First-principles data

beta-GaSe, Na dopant on a Se site, 1/16 substitution by RS-DDH (remark: doubtful) => calculated largest gap near E$_{F}$ 0.472 eV, total spin moment per cell 0.500 μ_B, maximum spin magnetic moment on a single atom 0.049 μ_B [experiment: undoped GaSe (P63/mmc): band gap = 2.0 eV]
Hf$_{9}$Se$_{2}$S$_{16}$ (R3m, rhombohedral), far configuration by HSE06+D3 => calculated largest gap near E$_{F}$ 1.847 eV, calculated highest occupied to lowest unoccupied eigenvalue gap 1.847 eV, E$_{int}$ of the pair (< 0 for attraction) -0.004 eV
InGa$_{5}$AlAs$_{7}$ (R3m, rhombohedral) by r²SCAN+D3(BJ)-ATM => calculated largest gap near E$_{F}$ 0.712 eV, calculated highest occupied to lowest unoccupied eigenvalue gap 0.712 eV
α-cristobalite SiO$_{2}$ (P4$_{1}$2$_{1}$2, tetragonal) by DFT (LDA) => calculated largest gap near E$_{F}$ 5.441 eV, calculated highest occupied to lowest unoccupied eigenvalue gap 5.441 eV [experiment: SiO2 (phase not stated): band gap = 9.0 eV (indirect)]
scheelite-type CaMoO$_{4}$, N dopant on an O site, 12.5% N doping by DFT-PBEsol => calculated largest gap near E$_{F}$ 2.093 eV, calculated highest occupied to lowest unoccupied eigenvalue gap 0.257 eV [experiment: undoped CaMoO4 (tetragonal scheelite, I41/a): band gap = 4.5 eV (single crystal, optical absorption)]
Si9C (I-4) by vdW-DF => calculated largest gap near E$_{F}$ 0.989 eV, calculated highest occupied to lowest unoccupied eigenvalue gap 0.989 eV
Rb$_{3}$CoH$_{6}$ (Fm$\bar{3}$m, cubic), neutral Rb vacancy (12-fold site), simulation box of 40 atoms by DSH (remark: doubtful) => calculated largest gap near E$_{F}$ 4.285 eV
KCd$_{2}$F$_{5}$ (Immm, orthorhombic), neutral H in an interstitial position, simulation box of 32 atoms by r²SCAN+rVV10 => calculated largest gap near E$_{F}$ 3.747 eV, calculated highest occupied to lowest unoccupied eigenvalue gap 0.000 eV
SiN2 (Pa-3) by DD-r²SCANH => calculated largest gap near E$_{F}$ 7.526 eV, calculated highest occupied to lowest unoccupied eigenvalue gap 7.526 eV
Cd$_{3}$S$_{2}$Se (Immm, orthorhombic), neutral Cd vacancy (site 2 of 2), simulation box of 30 atoms by r²SCAN+rVV10 => calculated largest gap near E$_{F}$ 0.755 eV, calculated highest occupied to lowest unoccupied eigenvalue gap 0.000 eV
As$_{2}$S$_{5}$ (C2/c, monoclinic), I dopant on a S site (site 2 of 3), 1/20 substitution by GW (G0W0 from r²SCAN) => calculated largest gap near E$_{F}$ 1.208 eV, calculated highest occupied to lowest unoccupied eigenvalue gap 0.727 eV [experiment: undoped As2S5 (amorphous): optical gap = 2.2 eV (optical absorption edge)]
InNbO$_{4}$ (Pnc2, orthorhombic) by r²SCANh => calculated largest gap near E$_{F}$ 4.781 eV, calculated highest occupied to lowest unoccupied eigenvalue gap 4.781 eV
ordered SnS$_{1.5}$Te$_{0.5}$, Bi dopant on a Sn site (next to 4 S and 2 Te) in a sheet, 1/12 substitution by N12 => calculated largest gap near E$_{F}$ 0.663 eV, calculated highest occupied to lowest unoccupied eigenvalue gap 0.000 eV
ZrSe$_{2}$ (P6$_{3}$/mmc, hexagonal) by HSE06+D3(BJ) => calculated largest gap near E$_{F}$ 0.210 eV, calculated highest occupied to lowest unoccupied eigenvalue gap 0.210 eV [experiment: ZrSe2 (1T, P-3m1): band gap = 1.1 eV]
SnGe$_{3}$Se$_{3}$Te (R3m, rhombohedral) by DFT-r2SCAN => calculated largest gap near E$_{F}$ 0.354 eV, calculated highest occupied to lowest unoccupied eigenvalue gap 0.354 eV
GeBi$_{2}$Te$_{4}$ (R$\bar{3}$m, rhombohedral) by rVV10 => calculated largest gap near E$_{F}$ 0.512 eV, calculated highest occupied to lowest unoccupied eigenvalue gap 0.512 eV [experiment: band gap = 0.23 eV]
M-type LuTaO$_{4}$ (C2/c, monoclinic), H dopant on an O site (3-fold site), 12.5% H doping by DFT-HSE06 => calculated largest gap near E$_{F}$ 3.563 eV, calculated highest occupied to lowest unoccupied eigenvalue gap 1.773 eV, total spin moment per cell 1 μ_B, maximum spin magnetic moment on a single atom 0.658 μ_B
Cs2ThI6 (cesium thorium iodide) (P-3m1, #164), Cl(I), substituted fraction x = 1/18 by DFT-HSE06 => calculated largest gap near E$_{F}$ 4.127 eV, calculated highest occupied to lowest unoccupied eigenvalue gap 4.127 eV
sodalite-type Cd$_{4}$Al$_{6}$O$_{12}$S, neutral O vacancy, simulation box of 46 atoms by GW (G0W0 from r²SCAN) => calculated largest gap near E$_{F}$ 4.064 eV, calculated highest occupied to lowest unoccupied eigenvalue gap 4.064 eV
KIBr$_{6}$ (C2/m, monoclinic), Rb dopant on a K site, 1/4 substitution by ωB97X => calculated largest gap near E$_{F}$ 5.937 eV, calculated highest occupied to lowest unoccupied eigenvalue gap 5.937 eV
Na$_{2}$Ti$_{6}$O$_{13}$ (P$\bar{1}$, triclinic) by DFT-r2SCAN => calculated largest gap near E$_{F}$ 3.461 eV, calculated highest occupied to lowest unoccupied eigenvalue gap 3.461 eV [experiment: Na2Ti6O13 (C2/m): band gap = 3.5 eV (powder)]
WN$_{2}$ (Fd$\bar{3}$m, cubic) by DFT-HSE06 => calculated largest gap near E$_{F}$ 1.400 eV, calculated highest occupied to lowest unoccupied eigenvalue gap 1.400 eV
Mg3Cd2HgTe6 (Cm), neutral Mg-on-Cd antisite (site 2 of 2), 36-atom cell by M06-2X => calculated largest gap near E$_{F}$ 4.260 eV, calculated highest occupied to lowest unoccupied eigenvalue gap 4.260 eV
InAlPAs (P-4m2) by HLE17 => calculated largest gap near E$_{F}$ 1.469 eV, calculated highest occupied to lowest unoccupied eigenvalue gap 1.469 eV